Computed values

crystal & space group & observed & method & result \\
\hline
Na3Ag3W2O6F6 & R-3 & volume 13.63 Å³/atom (diffraction) & r2SCAN+rVV10 & volume 13.2 Å^3/atom \\
Mo2TcO8 & C2/m & - & r2SCAN+rVV10 & E$_{compound}$ − E$_{competing}$ phases 37 meV atom⁻¹ \\
Ga4SiS4 & I-4 & - & r2SCAN & D$_{calc}$ 3.65 g/cc; E$_{compound}$ − E$_{competing}$ phases 43 meV atom⁻¹; cohesive energy 3.74 eV per atom \\
LiTlSO$_{4}$ & P6$_{3}$, no. 173 & - & HSE06 & magnetic moment 0.00 μB/atom \\
Cu$_{3}$MnFeS$_{4}$ & F$\bar{4}$3m, no. 216 & - & r2SCAN & calculated direct band gap 0.51 eV \\
CoF$_{3}$ & I4$_{1}$/amd, no. 141 & - & r2SCAN+U & magnetic moment 0.00 μB/atom \\
MgNi(OH)$_{6}$ & P1, no. 1 & - & r2SCAN+rVV10 & D$_{calc}$ 3.21 g/cc; E$_{compound}$ − E$_{competing}$ phases 21 meV atom⁻¹; cohesive energy 4.03 eV per atom \\
ZrNbP & Pnma, no. 62 & - & PBE & compression modulus 174 GPa \\
Ni$_{3}$HF$_{5}$ & Pmn2$_{1}$, no. 31 & - & r2SCAN+U & E$_{f}$ -1.83 eV per atom \\
BeHfN$_{2}$ & P2$_{1}$/c, no. 14 & - & r2SCAN & E$_{f}$ -1.50 eV per atom \\
NaMg$_{2}$Zn$_{2}$Sb$_{3}$ & R$\bar{3}$m, no. 166 & - & r2SCAN+rVV10 & D$_{calc}$ 4.50 g/cc; E$_{compound}$ − E$_{competing}$ phases -8 meV atom⁻¹; cohesive energy 2.44 eV per atom \\
AgSnF$_{6}$ & P$\bar{1}$, no. 2 & - & PBE & calculated E$_{g}$ 0.65 eV \\
Lu$_{2}$TiO$_{5}$ & Pnma, no. 62 & - & r2SCAN & magnetic moment 0.00 μB/atom \\
Cs$_{3}$Au(CN)$_{2}$ & P$\bar{3}$m1, no. 164 & - & r2SCAN & D$_{calc}$ 4.62 g/cc; E$_{compound}$ − E$_{competing}$ phases 86 meV atom⁻¹; cohesive energy 4.15 eV per atom \\
BiTaO4 & P2/c & - & r2SCAN & magnetic moment 0.00 μB/atom \\
K$_{2}$TiSe$_{3}$ & Cmc2$_{1}$, no. 36 & - & PBE & volume 31.1 Å^3/atom \\
AlHfTaO$_{6}$ & Fdd2, no. 43 & - & PBE & calculated E$_{g}$ 4.04 eV \\
monoclinic potassium lutetium tetrafluoride & P2_1/m & - & r2SCAN & electronic part of the relative permittivity at the r²SCAN level 2.32 \\
Eu2MgAg & Amm2 & - & PBE & magnetic moment 0.00 μB/atom \\
Li$_{6}$B$_{5}$ & P$\bar{6}$m2, no. 187 & - & PBE & E$_{f}$ -0.19 eV per atom \\
KLi2MnF6 & R-3 & - & r2SCAN+U & calculated E$_{g}$ 0.83 eV \\
Mn3Ni8Cu2Ga3 & P4/mmm & - & r2SCAN & D$_{calc}$ 8.63 g/cc; cohesive energy 4.24 eV per atom; N(E$_{F}$) 0.378 per eV per atom \\
YZrN & P$\bar{3}$m1, no. 164 & - & rev-vdW-DF2 & D$_{calc}$ 5.87 g/cc \\
CoMoCl5 & Cmme & - & r2SCAN+U+rVV10 & volume 26.2 Å^3/atom \\